r²SCAN run on Au (space group Fm-3m), +2% biaxial strain in the (001) plane, other dimensions held finished: electron-phonon resistivity at 300 K = 4.0 uOhm cm [experimental value: unstrained Au (Fm-3m): resistivity 2.3 μΩ cm (bonding wire)]
r²SCAN run on B2 CuPd finished: electron-phonon resistivity at 300 K = 3.7 uOhm cm [experimental value: resistivity 5.48 μΩ cm (polycrystal, 295 K, resistometry)]
r²SCAN run on rock-salt LaTe (space group Fm-3m) finished: electron-phonon resistivity at 300 K = 30.3 uOhm cm [experimental value: resistivity 50 μΩ cm (NaCl type)]
PBEsol run on TaHfN2 (space group P-6m2) finished: electron-phonon resistivity at 300 K = 21.5 uOhm cm
r²SCAN run on hexagonal WC (space group P-6m2), +1.2% uniaxial strain along [0001] finished: electron-phonon resistivity at 300 K = 13.1 uOhm cm [experimental value: unstrained WC (P-6m2): resistivity 19.2 μΩ cm (printed as conductivity)]
PBEsol run on Ta2ZrC3 (space group I4/mmm) finished: electron-phonon resistivity at 300 K = 19.0 uOhm cm
r²SCAN run on ordered Zr0.5Ti0.5N (space group R3m) finished: electron-phonon resistivity at 300 K = 34.0 uOhm cm
r²SCAN run on VNbC (space group P3m1), on the lattice of TaNbC finished: electron-phonon resistivity at 300 K = 46.6 uOhm cm